{"compound": "orthorhombic VNbO4", "space_group": "No. 65", "system": "at the lattice parameters of TaNbO4", "method": "LAK", "net magnetization [Bohr magnetons per atom]": 0.3}
{"compound": "orthorhombic HfVTi2O8", "space_group": "No. 35", "system": "under biaxial strain of +1% in the (100) plane, other dimensions fixed", "method": "DFT (PBEsol)", "net magnetization [Bohr magnetons per atom]": 0.1}
{"compound": "trigonal MnNi4Co5", "space_group": "No. 156", "system": "+1.5% [1-100] uniaxial strain", "method": "DFT (PBEsol)", "net magnetization [Bohr magnetons per atom]": 0.9}
{"compound": "rhombohedral PtCo3SiS2", "space_group": "No. 166", "system": "15 GPa", "method": "DFT (PBEsol)", "net magnetization [Bohr magnetons per atom]": 0.2}
{"compound": "trigonal NiPd", "space_group": "No. 164", "method": "DFT-LDA", "net magnetization [Bohr magnetons per atom]": 0.4}
{"compound": "tetragonal K2CuFeH6", "space_group": "No. 123", "method": "DFT (PBEsol)", "net magnetization [Bohr magnetons per atom]": 0.2}
{"compound": "tetragonal Fe4Co3Ni", "space_group": "No. 123", "system": "+0.5% [110] uniaxial strain", "method": "DFT (PBE)", "net magnetization [Bohr magnetons per atom]": 2.2}
{"compound": "L12 Ni3Fe", "experiment": "saturation moment per atom = 1.183 μB (magnetic induction)", "method": "DFT (PBE)", "net magnetization [Bohr magnetons per atom]": 1.2}
{"compound": "beta-FeB", "system": "AFM stacking of FM (010) layers", "experiment": "FeB (Pnma): saturation moment per atom = 0.56 μB (extrapolated to 0 K)", "method": "DFT (PBE)", "net magnetization [Bohr magnetons per atom]": 0.0}
{"compound": "tetragonal Ba2HfRuO6", "space_group": "No. 123", "system": "+1.6% equibiaxial strain in (001)", "method": "HSE03", "remark": "not the ground state; doubtful: the k-mesh, or the interpolation on it, may be too coarse", "net magnetization [Bohr magnetons per atom]": 0.2}
{"compound": "trigonal Mn2Sb2Te5", "space_group": "No. 164", "method": "r2SCAN meta-GGA", "net magnetization [Bohr magnetons per atom]": 1.1}
{"compound": "hexagonal Y2MnCoO6", "space_group": "No. 187", "system": "+2% equibiaxial strain in (11-20)", "method": "optB86b-vdW", "remark": "not the ground state", "net magnetization [Bohr magnetons per atom]": 0.6}
{"compound": "Mg2V2CrO8", "space_group": "Cmce", "method": "PBE+U", "net magnetization [Bohr magnetons per atom]": 0.3}
{"compound": "orthorhombic TbAl4", "space_group": "No. 74", "method": "r2SCAN+D3(BJ)", "net magnetization [Bohr magnetons per atom]": 1.2}
{"compound": "InCr3O4Cl4", "system": "isolated sheet, ε_biax = +0.75% in plane", "method": "DFT (PBE)", "net magnetization [Bohr magnetons per atom]": 0.8}
{"compound": "Co2SO5", "space_group": "C2", "method": "PBE+U", "net magnetization [Bohr magnetons per atom]": 0.0}
{"compound": "orthorhombic HfVSe4", "space_group": "No. 65", "method": "DFT-LDA", "net magnetization [Bohr magnetons per atom]": 0.2}
{"compound": "tetragonal Mg3FeTe4", "space_group": "No. 115", "system": "under biaxial strain of +3.6% in the (110) plane, other dimensions fixed", "method": "DFT-LDA", "net magnetization [Bohr magnetons per atom]": 0.0}
{"compound": "orthorhombic CrMnO4", "space_group": "No. 65", "system": "uniaxial [100] strain of -2.25%, laterally clamped", "experiment": "unstrained Mn0.5Cr0.5O2 (alloy, orthorhombically distorted rutile, CaCl2 type, Pnnm): saturation moment per atom = 0.107 μB", "method": "DFT (PBE)", "net magnetization [Bohr magnetons per atom]": 0.2}
{"compound": "tetragonal CuCo7", "space_group": "No. 123", "method": "DFT (PBEsol)", "net magnetization [Bohr magnetons per atom]": 1.4}
{"compound": "ZnMn2Te4", "space_group": "Fd-3m", "method": "revPBE", "net magnetization [Bohr magnetons per atom]": 1.1}
{"compound": "CoCl2", "system": "isolated sheet, uniaxially strained in-plane by +2%, normal to a shortest lattice vector", "method": "r2SCAN meta-GGA", "net magnetization [Bohr magnetons per atom]": 1.0}
{"compound": "rhombohedral Sr3LaFeO6", "space_group": "No. 167", "method": "PBE+U", "net magnetization [Bohr magnetons per atom]": 0.0}
{"compound": "trigonal CoRh", "space_group": "No. 156", "method": "DFT (PBE)", "net magnetization [Bohr magnetons per atom]": 1.0}
{"compound": "orthorhombic NaAuCo2O3", "space_group": "No. 19", "method": "r2SCAN meta-GGA", "net magnetization [Bohr magnetons per atom]": 0.0}
{"compound": "cubic FeAl", "space_group": "No. 221", "system": "+1% equibiaxial strain in (110)", "method": "DFT (PBEsol)", "net magnetization [Bohr magnetons per atom]": 0.4}
{"compound": "hexagonal BiVSe4", "space_group": "No. 187", "method": "PBE+D3(BJ)", "net magnetization [Bohr magnetons per atom]": 0.2}
{"compound": "monoclinic NaSrMnF6", "space_group": "No. 15", "method": "PBE+U", "net magnetization [Bohr magnetons per atom]": 0.4}
{"compound": "orthorhombic Mn2CoNi", "space_group": "No. 47", "method": "DFT (PBEsol)", "net magnetization [Bohr magnetons per atom]": 0.0}
{"compound": "orthorhombic CuZn7O8", "space_group": "No. 38", "method": "AM05", "remark": "doubtful: the run may have ended in a false, metastable or unconverged electronic or spin state", "net magnetization [Bohr magnetons per atom]": 0.0}
{"compound": "orthorhombic CoCd2", "space_group": "No. 70", "method": "DFT (PBEsol)", "net magnetization [Bohr magnetons per atom]": 0.4}
{"compound": "Fe3Ni5", "space_group": "Pmm2", "system": "+0.5% biaxial strain in the (001) plane", "method": "DFT-LDA", "net magnetization [Bohr magnetons per atom]": 1.4}